First-principles data

rev-vdW-DF2 predicts that a sheet of NiO8Cl2 (space group R-3) (1 layer) has an energy of cleavage of 0.14 J/m². PBE+D3(BJ) predicts that a sheet of Bi2Te2S (space group R3m) (2 layers) has a hole effective mass mh* harmonically averaged over directions of 0.494 m0. r2SCAN+rVV10 gives monoclinic WTeS (space group C2/m) a computed widest gap in the density of states around EF of 0.796 eV and a computed E_LUMO − E_HOMO of 0.796 eV. DFT-r2SCAN gives a neutral Pb-on-Se antisite (site 2 of 3) in Pb2SeTe (space group P1) (24-atom cell) (remark: doubtful: the moment doesn't fit the electron count, so bands are partly filled on this k-mesh) a total spin moment per cell of 1.477 μB and a max. atomic spin moment ms of 0.263 μB. optB88-vdW gives trigonal NbMoS4 (space group P-3m1) (remark: doubtful) an electronic DOS in a window of about ±0.4 eV centered on the Fermi energy of 0.356 states/eV per atom. DFT-r2SCAN gives the (001) surface of AuBe (space group P213) (11.6 Å film) an average nearest-neighbor distance of 2.398 Å, a slab thickness between the outermost nuclei of 10.01 Å and a smallest interatomic separation of 2.306 Å. MACE-MPA-0 (machine-learned potential) predicts that a neutral N vacancy (site 2 of 2) in orthorhombic MgSiN2 (space group Pna21) (32-atom cell, from the pure elements) has an energy of formation of 4.52 eV. DFT-PBEsol gives neutral antisite Nb on the Mo sublattice in orthorhombic NbMoN2 (space group Pmm2) (supercell of 32 atoms) an electronic DOS in a window of about ±0.4 eV centered on the Fermi energy of 0.363 states/eV per atom. DFT-PBEsol predicts that a rock salt LiCl(001) slab (7.6-Å-thick slab) has an average nearest-neighbor distance of 2.490 Å and a slab thickness between the outermost nuclei of 5.180 Å. DFT-PBE predicts that B1 NbC has an atomic volume of 11.2 Å³/atom. In experiments on it, the volume is 11.16 Å³/atom (diffraction). DFT-r2SCAN gives Ge substituting for Sb (next to 1 Al and 3 Ga) in Ga2AlPSb2 (space group P3m1) (1 in 8) a lattice parameter a of 4.144 Å, a unit-cell parameter c of 10.32 Å, an average distance from the dopant site to its 4 nearest neighbors of 2.443 Å and a volumetric strain based on volume per atom of -2.264 %. DFT-PBE gives a neutral Ga vacancy (site 1 of 3) in trigonal ordered In0.5Ga0.5N (space group P3m1) (supercell of 36 atoms) (remark: doubtful: the moment doesn't fit the electron count, so bands are partly filled on this k-mesh) a total spin moment per cell of 2.75 μB and a max. atomic spin moment ms of 0.681 μB. r2SCAN+D3(BJ) gives an orthorhombic KNa2Cl3(010) slab (space group Immm) (14.8-Å-thick slab) a surface energy σ of 0.23 J/m². DFT (LDA) predicts that a neutral Nb vacancy in β-Nb2N (supercell of 27 atoms) has an electronic DOS in a window of about ±0.4 eV centered on the Fermi energy of 0.427 states/eV per atom. DFT-PBEsol predicts that a trigonal SiC(11-20) slab (space group P3m1) (6.2-Å-thick slab) (remark: doubtful: it includes the strain energy of another functional's geometry) has a surface energy σ of 2.76 J/m². Measurements on SiC (phase not stated) find a mean surface energy of 2.8 J/m² (ceramic). DFT-PBEsol predicts that a substitutional O impurity at the F site in rock salt LiF (1 out of 27) has a total spin moment per cell of 1 μB and a max. atomic spin moment ms of 0.727 μB. rev-vdW-DF2 gives monoclinic W4TeS3Se4 (space group Pm) an enthalpy of mixing ΔH_mix from the Pm end members WSSe and WTeSe of 1.936 meV atom⁻¹. HSE06@PBE gives a 2D sheet of In5GaTe5Se (remark: doubtful) a conduction band minimum below the vacuum level of 3.99 eV. SCAN predicts that a substitutional B impurity at the N site (next to 3 Hf and 3 Zr) in trigonal HfZrTiN3 (space group P3m1) (1 out of 12) has an electronic DOS in a window of about ±0.4 eV centered on the Fermi energy of 0.336 states/eV per atom. DFT-PBE gives a trigonal IrPd2NiSi2(11-20) slab (space group P3m1) (7.9-Å-thick slab) (remark: doubtful: it includes the strain energy of another functional's geometry) a surface energy σ of 1.62 J/m². DFT-r2SCAN gives the neutral Si self-interstitial in monoclinic SiO2 (space group C2) (supercell of 24 atoms) a computed widest gap in the density of states around EF of 3.273 eV and a computed E_LUMO − E_HOMO of 3.273 eV. In experiments on undoped SiO2 (α-quartz, P3121), the band gap is 8.9 eV. DFT-PBEsol gives a neutral Hf vacancy (site 1 of 2) in monoclinic Hf2ZrTiSi4 (space group Pm) (supercell of 32 atoms) an average displacement of first-nearest-neighbor atoms away from the defect site of -0.069 Å and a maximum host-atom displacement of 0.102 Å. r2SCAN+D3(BJ) gives a substitutional I impurity at the S site (site 1 of 4) in monoclinic Mo3S4SeTe (space group Cm) (1 out of 20) a substitution energy of 2.41 eV. DFT-PBE gives a rutile TiO2(101) slab (space group P4_2/mnm) (7.5-Å-thick slab) a surface energy σ of 1.08 J/m². Measurements on TiO2 (rutile, P42/mnm) find a mean surface energy of 2.2 J/m² (surface enthalpy). DFT-PBEsol predicts that a neutral Ti vacancy in tetragonal BaTi2Sb2S (space group P4/mmm) (supercell of 24 atoms) has an electronic DOS in a window of about ±0.4 eV centered on the Fermi energy of 0.771 states/eV per atom, a spin polarization near EF of 22.13 %, a total spin moment per cell of 4.968 μB and a max. atomic spin moment ms of 0.636 μB. PW91 predicts that a 2D sheet of hexagonal BN (space group P-6m2) (4-layer-thick film) has a hole effective mass mh* harmonically averaged over directions of 0.939 m0. GLLB-SC predicts that monoclinic WMoSSe3 (space group Cm) has a hole effective mass mh* harmonically averaged over directions of 0.957 m0. PBEsol+D3(BJ) predicts that MgO (space group Fm-3m) has a formation energy per atom of -2.95 eV atom⁻¹. Experimentally, it has a formation enthalpy of -601.7 kJ/mol (NaCl type, 298 K). DFT-PBE gives a rhombohedral ordered Si0.5Ge0.5(11-20) slab (space group R-3m) (hydrogen-terminated film, 6.0 Å thick) a computed VBM–CBM gap of 1.43 eV. Experimentally, Si0.5Ge0.5 (alloy, amorphous) has an optical gap of 1.45 eV (film, hydrogenated a-Si,Ge:H, about 50 at.% Ge, glow discharge, Tauc plot). DFT (LDA) gives a rhombohedral GaAlO3(11-20) slab (space group R-3) (4.9-Å-thick slab) (remark: doubtful: it includes the strain energy of another functional's geometry) a surface energy σ of 1.99 J/m². DFT-PBE gives a substitutional Fe impurity at the Co site in hexagonal Co2PBr (space group P-6m2) (dopant: Fe, 25%) (remark: doubtful) an average distance from the dopant site to its 7 nearest neighbors of 2.507 Å and a volumetric strain based on volume per atom of 2.126 %. PW91 predicts that a face-centered cubic Co(001) slab (5.3-Å-thick slab) has an electron work function of 4.74 eV. Experimentally, Co (fcc, Fm-3m) has a work function of 5 eV.